Na₂SnZrS₄ in P2/m by PET-OMAD-S (machine-learned potential) => lowest zone-center optical phonon frequency (negative if imaginary) 70.35 cm-1
ZrTa₂C in Cmmm, (001) biaxial strain, ε = +2% by PET-OMat-S (machine-learned potential) => lowest zone-center optical phonon frequency (negative if imaginary) 120.9 cm-1
LiNbO₃ in P1̄ by GGA-PBEsol => lowest zone-center optical phonon frequency (negative if imaginary) 101.6 cm-1, average high-frequency dielectric constant 4.200, directionally averaged long-wavelength refractive index 2.049; vs measured: LiNbO3 (R3c): electronic permittivity = 4.5 (single crystal, at 1060 nm, square of refractive index at 1.06 um), refractive index = 2.286 (single crystal, n0)
8H-SiC in P6₃mc by r²SCAN+D3(BJ)-ATM => lowest zone-center optical phonon frequency (negative if imaginary) 115.1 cm-1, average high-frequency dielectric constant 6.574, directionally averaged long-wavelength refractive index 2.564, Δn (ne − no) 0.031; vs measured: SiC (3C, F-43m): electronic permittivity = 6.52 (300 K); SiC (8-layer polytype, P63mc): size of the birefringence = 0.0377 (doped, at 584 nm, interference fringes in a prism); SiC (wurtzite, P63mc): refractive index = 2.648 (at 589.5 nm)
GaCl₂Br in C2/m by HSE06+D3 => lowest zone-center optical phonon frequency (negative if imaginary) 30.60 cm-1
trigonal AgC₂N₃, +3% uniaxial deformation along [11̄00], cell otherwise fixed by r²SCAN => lowest zone-center optical phonon frequency (negative if imaginary) 10.95 cm-1, average high-frequency dielectric constant 3.524, directionally averaged long-wavelength refractive index 1.877
BaO4Br2 in Ccce by MACE-MPA-0+D3(BJ) (machine-learned potential) => lowest zone-center optical phonon frequency (negative if imaginary) 60.40 cm-1
Au₃Mn₂ in I4/mmm by GGA-PBEsol (remark: not the ground state) => lowest zone-center optical phonon frequency (negative if imaginary) 72.44 cm-1